Simulation summary

Calculations on Co2Ni3Zn3Se8 (P-4) (transition: Curie) with r2SCAN linear response, Monte Carlo yield a Curie temperature from linear response of 338 K.
With r2SCAN+rVV10, we obtain for Ag2KBS3 (Cmc21) a net magnetic moment μ of 0.00 μ_B/atom.
With r2SCAN+rVV10, we obtain for FeCoSe2 (P-4m2) a theoretical Eg (direct) of 0.42 eV.
With r2SCAN+rVV10, we obtain for NbRb3S4 (I-43m) a net magnetic moment μ of 0.00 μ_B/atom.
With r2SCAN+rVV10, we obtain for SrN2 (I4/mmm) a net magnetic moment μ of 0.00 μ_B/atom.
With r2SCAN+rVV10, we obtain for Rb2Ag3InTe4 (P42/mcm) a mean atomic volume of 31.3 A^3/atom.
Calculations on zinc blende Ge0.5Si0.5 with HSE06 hybrid DFT yield a theoretical Eg of 1.10 eV. As measured, Ge0.5Si0.5 (alloy, amorphous) has an optical gap of 1.45 eV (film, hydrogenated a-Si,Ge:H, about 50 at.% Ge, glow discharge, Tauc plot).
With r2SCAN meta-GGA, we obtain for Ni3Fe2Gd (P6/mmm) a largest local moment of 7.20 Bohr magnetons, a net magnetization of 0.01 T, a magnitude of the spin polarization at the Fermi level of 45 % and an E(lowest non-FM order) − E(FM) of -21 meV per magnetic atom.
With r2SCAN meta-GGA, we obtain for AlTiFe2 (Fm-3m) a modulus of elasticity in shear of 113 GPa and an E of 283 GPa.
Calculations on Cd3As2 (I-42d) with r2SCAN+rVV10 yield a net magnetic moment μ of 0.00 μ_B/atom.
With r2SCAN meta-GGA, we obtain for CoLi2OS (Pmc21) a formation energy of -1.36 eV/atom.
Calculations on RuScSr2O6 (C2/m) with r2SCAN meta-GGA yield a largest local moment of 1.54 Bohr magnetons, a net magnetization of 0.00 T and an E(lowest non-FM order) − E(FM) of -62 meV per magnetic atom. Experiment gives RuScSr2O6 (P21/c) an ordered moment of 1.97 μB (for Ru, 3 K, neutron powder diffraction).
Calculations on NbKTe2 (P63/mmc) with r2SCAN meta-GGA yield a mean atomic volume of 28.4 A^3/atom.
Calculations on Fe2AgOF5 (Pmma) with r2SCAN+U yield a largest local moment of 3.78 Bohr magnetons, a net magnetization of 0.00 T and an E(lowest non-FM order) − E(FM) of -253.7 meV per magnetic atom.
With r2SCANh, we obtain for CdCuO2Br (Cmcm) a mean atomic volume of 16.3 A^3/atom.
With r2SCAN+D4, we obtain for S8O (P-1) a density ρ of 2.08 g/cm³ and an energy above the convex hull of competing phases of 66 meV atom⁻¹. Experimentally, S8O (Pca21) has a density of 2.13 g/cm³.
Calculations on Na4LiC3N5 (I4mm) with r2SCAN meta-GGA yield a density ρ of 2.11 g/cm³, an energy above the convex hull of competing phases of 39 meV atom⁻¹ and a cohesive energy of 4.61 eV/atom.
Calculations on HfTeSe (P3m1) with r2SCAN+rVV10 yield a mean atomic volume of 28.1 A^3/atom.
With r2SCAN meta-GGA, we obtain for NiNaH3 (Pm-3m) a mean atomic volume of 7.8 A^3/atom.
With DFT-LDA, we obtain for Chevrel-phase Mo6PbS8 (compare: mixture) a LDA equilibrium volume of 17.75 A^3/atom, an E_form calculated within the LDA of -0.797 eV/atom and a maximum atomic moment m_max within the LDA of 0.00 Bohr magnetons. Experimentally, Mo6PbS8 (R-3) has a volume of 18.63 Å³/atom (diffraction).
Calculations on Ti2WN3 (P-62m) with r2SCAN meta-GGA yield a net magnetic moment μ of 0.10 μ_B/atom.
Calculations on W2N3 (I4/mmm) with DFT (PBE) yield a density ρ of 12.13 g/cm³, an energy above the convex hull of competing phases of 201 meV atom⁻¹, a cohesive energy of 6.77 eV/atom and a DOS(EF) of 0.25 per eV per atom.
Calculations on TiBaF6 (Fm-3m) with HSE06 hybrid DFT yield a formation energy of -3.83 eV/atom.
With r2SCAN0, we obtain for B2O3 (P61) a mean atomic volume of 7.0 A^3/atom. Experiment gives B2O3 (P3121) a volume of 9.05 Å³/atom (diffraction).
With r2SCANh, we obtain for MgYKCl6 (P312) a theoretical Eg of 5.91 eV.
Calculations on EuSO4 (Pnma) with HSE06 hybrid DFT yield an Eg^HSE06 of 4.19 eV.
With PET-OMat, quasi-harmonic to first order, on a structure that the potential relaxed and DFT didn't, we obtain for ReCr2O6 (P42/mnm) an αc (300 K, MLIP) of 0.2 ppm/K.
Calculations on RuK3O4 (I-42m) with r2SCAN meta-GGA yield a density ρ of 3.07 g/cm³, an energy above the convex hull of competing phases of 71 meV atom⁻¹ and a cohesive energy of 3.94 eV/atom.
Calculations on WTa4Ge3B (P-31m) with DFT (PBE) yield a formation energy of -0.35 eV/atom.
Calculations on ThMnI6 (P-31m) with r2SCAN+U+rVV10 yield a net magnetic moment μ of 0.00 μ_B/atom.
With r2SCAN meta-GGA, we obtain for ReTiSr2O6 (Fm-3m) a mean atomic volume of 12.2 A^3/atom.
Calculations on OsCuK2O6 (I4/mmm) with r2SCAN meta-GGA yield a formation energy of -1.27 eV/atom.